Calculations on SnGeTe2 [Pmn21] (at 2 GPa) with rev-vdW-DF2 yield a V/N of 28.1 Å³/atom.
With PBEsol, we obtain for PbBrI [F-43m] (at 4 gigapascals) a V/N of 32.5 Å³/atom.
Calculations on boron antimonide [Fmm2] with LDA yield a V/N of 22.0 Å³/atom.
With PBE, we obtain for SnSi3O8 [Fmm2] (at 4 GPa) a V/N of 19.6 Å³/atom.
With PBEsol, we obtain for Ca2TaTiO6 [Fm-3m] a V/N of 12.0 Å³/atom.
With MACE-MPA-0 (machine-learned potential), we obtain for ZrP2S6 [Fdd2] a V/N of 28.5 Å³/atom.
With PBEsol, we obtain for ThV2H2 [P6/mmm] a V/N of 12.3 Å³/atom.
With r2SCAN+SOC, we obtain for PtPdSi [P-62m] (-0.5% biaxial strain parallel to (0001)) a V/N of 14.4 Å³/atom.
With r2SCAN, we obtain for ordered Mg0.75Zn0.25O [R-3m] (uniaxially strained by -1% along [11-20]) a V/N of 9.3 Å³/atom.
With r2SCAN, we obtain for CuGaSeTe [I212121] a V/N of 24.5 Å³/atom.
Calculations on RuNi [P4/mmm] with PBEsol yield a V/N of 11.9 Å³/atom.
Calculations on Sr3HfMn2O9 [P-3m1] with PBE+U yield a V/N of 12.7 Å³/atom.
Calculations on Sr2ZrTiO6 [P4mm] with SevenNet-0 (machine-learned potential) yield a V/N of 13.8 Å³/atom.
With PET-OMat-S (machine-learned potential), we obtain for In2GaAlS6 [R3] (R3 atomic arrangement with 100% mixed pairs) a V/N of 20.4 Å³/atom.
With PBE+D3(BJ), we obtain for ordered AlSe0.5S0.5 [P-6m2] a V/N of 23.0 Å³/atom.
Calculations on Ni2AlAs [Pmn21] (+0.8% biaxial strain parallel to (001)) with PBE yield a V/N of 13.7 Å³/atom.
With GFN1-xTB (tight binding), we obtain for Ti6CN5 [C2/m] (-3% biaxial strain parallel to (001)) a V/N of 9.0 Å³/atom.
With r2SCAN, we obtain for In5GaAl2N8 [Cm] (-1.2% biaxial strain parallel to (001)) a V/N of 13.4 Å³/atom.
With AM05, we obtain for boron nitride [F-43m] a V/N of 5.9 Å³/atom. In the lab, it shows a volume of 5.91 Å³/atom (diffraction).
With PBE+D3(BJ), we obtain for SnHgSeTe [R3m] a V/N of 32.6 Å³/atom.
With PBEsol, we obtain for ordered NiGa0.25Al1.75 [R3m] a V/N of 14.8 Å³/atom.
With MACE-MPA-0 (machine-learned potential), we obtain for InAlO3 [Cc] a V/N of 15.5 Å³/atom.
With PET-OMat-S (machine-learned potential), we obtain for C15 ZrZn2 [Fd-3m] a V/N of 17.0 Å³/atom. Measurements on it find a volume of 16.86 Å³/atom (diffraction).
Calculations on ordered AlSb0.5As0.5 [R3m] (-0.8% biaxial strain parallel to (0001)) with PET-OMat-S (machine-learned potential) yield a V/N of 26.5 Å³/atom.